DFT-PBEsol gives magnesium-site titanium in MgSiO3 post-perovskite (1 out of 10) (remark: doubtful: two programs disagree under PBEsol) a maximum atom-resolved spin moment of 1.323 Bohr magnetons.

DFT-HSE06 predicts that a 2D sheet of trigonal Cl1 Cr1 S1 [P3m1] (3 ML) has a maximum atom-resolved spin moment of 3.018 Bohr magnetons.

r²SCAN+rVV10 predicts that spinel GeCu2O4 [I41/amd] (remark: not the ground state) has a maximum atom-resolved spin moment of 0.698 Bohr magnetons. As measured, it has an ordered moment of 0.89 μB (for Cu, 2 K, neutron powder diffraction).

HISS predicts that a neutral nitrogen vacancy (site 4 of 4) in rhombohedral Ge2 N8 Si1 Sn3 [R3m] (56-atom simulation cell) has a maximum atom-resolved spin moment of 0.105 Bohr magnetons.

r²SCAN+rVV10 gives the (10-10) surface of BaV2CoO8 [P-3] (13.4 Å film) a maximum atom-resolved spin moment of 3.163 Bohr magnetons.

BEEF-vdW predicts that UPd2S4 [C2/c] has a maximum atom-resolved spin moment of 2.097 Bohr magnetons.

EV93 predicts that NiTi2O5 [Cmcm] has a maximum atom-resolved spin moment of 1.590 Bohr magnetons.

MS2 predicts that rhombohedral Fe1 Li1 O6 Ti2 [R3] (remark: not the ground state) has a maximum atom-resolved spin moment of 4.059 Bohr magnetons.

HLE16 gives triclinic Cu1 Nb2 O6 [P-1] (remark: not the ground state) a maximum atom-resolved spin moment of 0.499 Bohr magnetons.

GAM gives Ra2FeTaO6 [Fm-3m] (remark: not the ground state) a maximum atom-resolved spin moment of 4.009 Bohr magnetons.

DFT (LDA) predicts that the (1 1 0) face of cubic Cr1 Mo2 W1 [F-43m] (8.7 Å thin film) has a maximum atom-resolved spin moment of 0.908 Bohr magnetons.

DFT-r2SCAN gives the (11-20) face of trigonal Cr1 I6 Tl1 V1 [P312] (3.5 Å thin film) a maximum atom-resolved spin moment of 3.474 Bohr magnetons.

DFT-HSE06 predicts that DyAlO3 perovskite has a maximum atom-resolved spin moment of 4.929 Bohr magnetons. As measured, DyAlO3 (Pnma) has an ordered moment of 8.2 μB (for Dy, 1.5 K).

DFT-HSE06 gives V2WMoTe8 [Pmm2] (remark: doubtful: the k-mesh, or the interpolation on it, may be too coarse) a maximum atom-resolved spin moment of 1.771 Bohr magnetons.

DFT-HSE06 gives cubic Ca6 O8 V1 [Fm-3m] a maximum atom-resolved spin moment of 0.875 Bohr magnetons.

DFT-r2SCAN gives Al substituting for Mn in CsMnAs [P4/nmm] (1 in 8) a maximum atom-resolved spin moment of 4.194 Bohr magnetons.